CaPbTe2 (calcium lead telluride) in R-3m by HSE06 → calculated lowest direct bandgap 2.04 eV
Ca4RuO6 (calcium ruthenium oxide) in R-3c by HSE06 → calculated lowest direct bandgap 1.94 eV, calculated Eg (with SOC) 1.86 eV
α-Ca2SiO4 in P-3m1 by HSE06 → calculated lowest direct bandgap 5.59 eV
Cu2MgIn2S5 (copper magnesium indium sulfide) in C2221 by r²SCAN → calculated lowest direct bandgap 0.75 eV
In3GaP4 (indium gallium phosphide) in I-42m by HSE06 → calculated lowest direct bandgap 1.61 eV [expt.: In0.75Ga0.25P (P63mc): band gap 1.6 eV (nanostructure, 10 K, photoluminescence assigned to band-to-band emission)]
Hg2BeTe3 in Cmc21 by HSE06 → calculated lowest direct bandgap 1.22 eV, calculated Eg (with SOC) 0.93 eV
BaFe(SO4)2 in P-1 by r²SCAN+U → calculated lowest direct bandgap 3.50 eV
PbSiTe2 in Pm by HSE06 → calculated lowest direct bandgap 0.90 eV